Computed values

ordered In<sub>0.25</sub>Al<sub>0.75</sub>P in I-42m / mBEEF / cell volume per atom 21.6 Å³/atom
La1 O10 Pd4 Y3 in Pm, (001) biaxial strain, ε = +1.2% / PET-MAD-S 1.6 (machine-learned potential) / cell volume per atom 13.0 Å³/atom
Cs2 F5 Mo1 in P4/mmm, (001)-plane biaxial strain: +1.5%, cell clamped out of plane / r2SCAN+SOC (remark: not the ground state) / maximum spin magnetic moment on a single atom 2.559 μ_B / largest absolute orbital contribution to an atom's magnetic moment 0.059 μ_B
ordered Cd<sub>0.25</sub>Zn<sub>0.75</sub>O in R-3m / r²SCAN / electron effective mass m* 0.19 mₑ
Mg1 N2 Zr1 in R-3m, (0001) biaxial strain, ε = -1% / HSE06 / calculated bandgap energy 1.93 eV
Cu1 Na1 S1 in F-43m / PBEsol+D3(BJ) (remark: doubtful: the cell is unstable against strain in DFT) / elastic stiffness constant C<sub>11</sub> 99.90 GPa / elastic stiffness constant C<sub>12</sub> 37.87 GPa / elastic stiffness constant C<sub>44</sub> -12.14 GPa
Fe1 Ru1 Sc1 Zr1 in F-43m / r²SCAN / ΔE<sub>f</sub> -0.31 eV/atom
Ag2 S3 Se1 Si1 Sr1 in P1 / PBEsol / harmonic mean of the directional hole effective masses 0.354 mₑ / Hill-averaged shear modulus G<sub>H</sub> 17.74 GPa / Young's modulus (Voigt–Reuss–Hill average) 47.64 GPa / ν<sub>H</sub> 0.343 / longitudinal acoustic velocity (polycrystalline average) 3.929 km s⁻¹
Be1 Mg3 N2 O1 in P4/mmm / AM05 / calculated E<sub>g</sub> (direct) 1.393 eV
MgV<sub>2</sub>O<sub>6</sub> (magnesium metavanadate) in C2/m / HSE06 / cell volume per atom 13.2 Å³/atom; vs experiment: volume = 11.28 Å³/atom (diffraction)
S2 Se2 Sn1 V1 in P-3m1 / r2SCAN+D3(BJ) / density of states N(E) averaged over approximately E<sub>F</sub> ± 0.2 eV 0.278 states/eV per atom / spin polarization ratio near the Fermi energy 84.82 % / Hill-averaged shear modulus G<sub>H</sub> 10.91 GPa / Young's modulus (Voigt–Reuss–Hill average) 29.76 GPa / elastic stiffness constant C<sub>11</sub> 87.95 GPa / elastic stiffness constant C<sub>12</sub> 68.95 GPa
F1 Mg2 N1 in I4<sub>1</sub>/amd / r²SCAN / cell volume per atom 10.9 Å³/atom; vs experiment: volume = 11.00 Å³/atom (diffraction)
Ag1 Co1 Cu1 Ti1 in P4mm / PBEsol / density of states N(E) averaged over approximately E<sub>F</sub> ± 0.2 eV 0.908 states/eV per atom / average Fermi velocity 2.207 10⁵ m/s / Hill-averaged shear modulus G<sub>H</sub> 37.71 GPa / Young's modulus (Voigt–Reuss–Hill average) 104.6 GPa / elastic stiffness constant C<sub>11</sub> 180.2 GPa / elastic stiffness constant C<sub>12</sub> 165.2 GPa
Al2 In4 P1 Sb5 in P3m1 / PBEsol / cell volume per atom 31.1 Å³/atom
Cu1 N2 P1 in I-42d, [001] axis strained uniaxially by -2.4% / r²SCAN / lowest optical phonon frequency at Γ (imaginary shown as negative) 114.6 cm⁻¹ / average electronic part of the relative permittivity 6.027 / long-wavelength index of refraction (isotropic average) 2.455 / birefringence (n<sub>e</sub> − n<sub>o</sub>) -0.046
ordered Sr<sub>0.5</sub>Ca<sub>0.5</sub>AuP in P-3m1 / PET-OMAD-S (machine-learned potential) / Hill-averaged shear modulus G<sub>H</sub> 39.92 GPa / Young's modulus (Voigt–Reuss–Hill average) 100.7 GPa / elastic stiffness constant C<sub>11</sub> 162.7 GPa / elastic stiffness constant C<sub>12</sub> 61.79 GPa / elastic stiffness constant C<sub>13</sub> 37.68 GPa / elastic stiffness constant C<sub>33</sub> 81.43 GPa